First-principles data

r2SCAN meta-GGA predicts that Pd5CoGe3 (#38) has a density of states within about 0.2 eV of the Fermi level of 0.464 states/eV per atom.
DFT (PBEsol) predicts that Fe6CoPd (#38) ([100], [010] shear strain component = +1.5%) has a density of states within about 0.2 eV of the Fermi level of 0.766 states/eV per atom, a spin polarisation near the Fermi level of -53.41 %, a largest spin moment on one atom of 2.712 μB, an energy relative to the unstrained cell of 1.092 meV/atom and a shear stress of 1.987 GPa.
PBE+D3(BJ) predicts that Zr2TiSSe5 (#8) (-1% uniaxial deformation along [010]) has a density of states within about 0.2 eV of the Fermi level of 0.154 states/eV per atom, an energy relative to the unstrained cell of 0.811 meV/atom and a uniaxial stress, positive in tension of -1.032 GPa.
DFT (PBEsol) gives MoRuCuAl6 (#107) a density of states within about 0.2 eV of the Fermi level of 0.395 states/eV per atom.
PW91 predicts that B27 iron monoboride (FM) has a density of states within about 0.2 eV of the Fermi level of 0.790 states/eV per atom, a spin polarisation near the Fermi level of -72.51 % and a largest spin moment on one atom of 1.236 μB. As measured, FeB (Pnma) has an ordered moment of 1.1 μB (for Fe, 4 K, magnetisation).
r2SCAN meta-GGA gives HfTa2MoC4 (#160) (+1.5% uniaxial deformation along [1-100]) a density of states within about 0.2 eV of the Fermi level of 0.318 states/eV per atom, an energy relative to the unstrained cell of 3.777 meV/atom and a uniaxial stress, positive in tension of 7.228 GPa.
revPBE predicts that copper has a density of states within about 0.2 eV of the Fermi level of 0.313 states/eV per atom and a mean Fermi velocity of 10.68 10⁵ m/s.
DFT (PBE) gives ScPt3B (Pm-3m) (on the lattice of ScRh3B) (remark: doubtful: the average over energy may be far from the value at the Fermi level itself, and can even change the other way) a density of states within about 0.2 eV of the Fermi level of 0.635 states/eV per atom.
r2SCAN+D3(BJ) gives LiAg2Al (#225) a density of states within about 0.2 eV of the Fermi level of 0.253 states/eV per atom and a mean Fermi velocity of 12.86 10⁵ m/s.
DFT (PBEsol) predicts that WC-type niobium nitride has a density of states within about 0.2 eV of the Fermi level of 0.124 states/eV per atom.
revTPSS predicts that TaTi3Si4 (#47) has a density of states within about 0.2 eV of the Fermi level of 0.565 states/eV per atom.
DFT-LDA predicts that TiV (#65) has a density of states within about 0.2 eV of the Fermi level of 2.082 states/eV per atom and a mean Fermi velocity of 2.968 10⁵ m/s.
DFT (PBE) gives Sr2HfTaO6 (#123) a density of states within about 0.2 eV of the Fermi level of 0.209 states/eV per atom.
RPBE predicts that Ru (Fm-3m) has a density of states within about 0.2 eV of the Fermi level of 1.116 states/eV per atom and a mean Fermi velocity of 6.662 10⁵ m/s.
DFT-LDA gives NiCoO2 (#166) (remark: doubtful) a density of states within about 0.2 eV of the Fermi level of 0.538 states/eV per atom.
DFT (PBE) predicts that Co9Rh (Amm2) has a density of states within about 0.2 eV of the Fermi level of 0.892 states/eV per atom, a spin polarisation near the Fermi level of -62.75 % and a largest spin moment on one atom of 1.769 μB.
DFT-LDA gives hafnium nitride (#225) (keeping the NbN lattice) a density of states within about 0.2 eV of the Fermi level of 0.282 states/eV per atom and a mean Fermi velocity of 11.55 10⁵ m/s.
DFT (PBE) predicts that TiMo3N4 (#12) has a density of states within about 0.2 eV of the Fermi level of 0.391 states/eV per atom.
r2SCAN meta-GGA gives rhombohedral antimony (#166) (-2% isotropic strain within the (10-10) plane) (remark: doubtful) a density of states within about 0.2 eV of the Fermi level of 0.065 states/eV per atom.
DFT (PBEsol) gives Pt2InAs (#31) a density of states within about 0.2 eV of the Fermi level of 0.286 states/eV per atom.
vdW-DF-cx gives NbZr2O6 (#164) a density of states within about 0.2 eV of the Fermi level of 0.665 states/eV per atom.
DFT-LDA predicts that IrAl2 (P4/mmm) (+0.5% uniaxial strain along [110]) has a density of states within about 0.2 eV of the Fermi level of 0.313 states/eV per atom and a mean Fermi velocity of 8.661 10⁵ m/s.
DFT-LDA predicts that Zn2SSe (#38) has a density of states within about 0.2 eV of the Fermi level of 0.166 states/eV per atom and a mean Fermi velocity of 3.458 10⁵ m/s.
r2SCAN meta-GGA gives Cu2AgIn (#216) (keeping the Li2AgIn lattice) a density of states within about 0.2 eV of the Fermi level of 0.278 states/eV per atom and a mean Fermi velocity of 12.85 10⁵ m/s.
rSCAN gives iron (#225) (remark: doubtful) a density of states within about 0.2 eV of the Fermi level of 1.547 states/eV per atom and a mean Fermi velocity of 3.895 10⁵ m/s.
TPSS gives FePtB2 (#26) (remark: doubtful: the average over energy may be far from the value at the Fermi level itself, and can even change the other way) a density of states within about 0.2 eV of the Fermi level of 0.395 states/eV per atom.
DFT (PBE) gives PdAu3 (Pm-3m) (on the lattice of NiAu3) a density of states within about 0.2 eV of the Fermi level of 0.340 states/eV per atom.
DFT (PBEsol) gives AgCuSn2 (#156) (keeping the AgCuAl2 lattice) a density of states within about 0.2 eV of the Fermi level of 0.363 states/eV per atom, a mean Fermi velocity of 9.530 10⁵ m/s, a Drude plasma energy (mean over directions) of 9.674 eV, a Drude plasma energy (in the basal plane) of 9.699 eV, a resistivity times mean free path, ρλ (mean over directions) of 7.028 10⁻¹⁶ Ω m² and a resistivity times mean free path, ρλ (in the basal plane) of 7.320 10⁻¹⁶ Ω m².
DFT (PBE) predicts that TiCoNiSi6 (#156) has a density of states within about 0.2 eV of the Fermi level of 0.266 states/eV per atom.
r2SCAN meta-GGA predicts that Pd2Cu2InSnBi2 (P3m1) (+1.12% shear strain between [1-100] and [0001]) has a density of states within about 0.2 eV of the Fermi level of 0.342 states/eV per atom, an energy relative to the unstrained cell of 0.367 meV/atom and a shear stress of 0.526 GPa.
DFT (PBEsol) predicts that tetragonal TaRu (+2% isotropic strain within the (001) plane) has a density of states within about 0.2 eV of the Fermi level of 1.134 states/eV per atom and a mean Fermi velocity of 4.251 10⁵ m/s.
DFT (PBEsol) gives Fe2Co3Ni3 (P4mm) (+1.5% biaxial strain in the (110) plane) a density of states within about 0.2 eV of the Fermi level of 0.830 states/eV per atom, a spin polarisation near the Fermi level of -57.80 %, a largest spin moment on one atom of 2.700 μB, an energy relative to the unstrained cell of 6.087 meV/atom and a mean in-plane stress, positive in tension of 6.184 GPa.